DFT results

Within GGA-PBE, a neutral missing N atom (site 4 of 8) in Al$_3$As$_3$N$_8$ (Pm) (28 atoms per supercell) is found to have a mean outward relaxation of the nearest neighbours around the defect of 0.092 Å and a largest atomic shift in the host crystal of 0.469 Å.
cubic strontium titanate (Pm-3m) was studied in r²SCAN, where its average volume per atom equals 11.9 Å3/atom. In experiments on SrTiO3 (Pm-3m), the volume is 11.85 Å³/atom (diffraction).
Bi substituting for Sn (site 3 of 3) in ordered Sn$_{0.75}$Ge$_{0.25}$O$_2$ (Pmmm) (1/6 substitution) was studied in GGA-PBE (remark: doubtful), where its net spin magnetization integrated over the cell equals 0.352 Bohr magnetons and its largest local spin magnetic moment μ$_{spin}$ equals 0.054 Bohr magnetons.
The (11-20) surface of ordered Sc$_{0.5}$Ga$_{0.5}$N (P3m1) (10.1 Å thick) was studied in r²SCAN, where its CBM depth below vacuum equals 2.20 eV.
Within revPBE+D3(BJ), the (010) surface of Ba2Bi3 (Immm) (11.7 Å film) is found to have a WF of 3.57 eV.
Within optB86b-vdW, a neutral Sb antisite on the Te site (next to 1 Bi and 2 Sb) in a sheet of BiSbSTe$_2$ (20 atoms per supercell) is found to have a theoretical width of the largest electronic gap close to E$_F$ of 0.670 eV and a theoretical energy of the lowest unoccupied state relative to the highest occupied state of 0.000 eV.
The (010) surface of monoclinic Li2ZrO3 (C2/c) (4.5 Å film) was studied in MACE-MPA-0+D3(BJ) (machine-learned potential), where its surface energy σ equals 2.66 J/m^2.
intermetallic PdSn$_4$ (Ccce) was studied in GGA-PBE, where its enthalpy of formation equals -0.23 eV/atom. Experiment gives it a formation enthalpy of -135 kJ/mol.
Within GGA-PBE, Si2CGe (Pmc21) is found to have a near-Fermi-level density of states (DOS, window half-width ≈ 0.4 eV) of 0.111 states/eV per atom.
Within GGA-PBEsol, a neutral missing Mo atom (next to 6 Se) in ordered W$_{0.25}$Mo$_{0.75}$SSe (P3m1) (36 atoms per supercell) is found to have a theoretical energy of the lowest unoccupied state relative to the highest occupied state of 0.000 eV.
A 2D sheet of PtS$_2$ (platinum disulfide) (P-3m1) (thickness 1 layer) was studied in GGA-PBEsol, where its CBM depth below vacuum equals 4.62 eV.
Within LDA, the (110) surface of c-boron phosphide (7.9 Å thick) is found to have an average nearest-neighbor distance of 1.905 Å, a vertical distance between the film's topmost and bottommost nuclei of 6.628 Å and a minimum interatomic distance of 1.877 Å.